C5H6AgN3O2 (Fdd2): calculated and measured properties

Volume. Calculations give 10.89 Å³/atom with r2SCAN+rVV10. Experiment gives 11.51 Å³/atom (120 K, diffraction).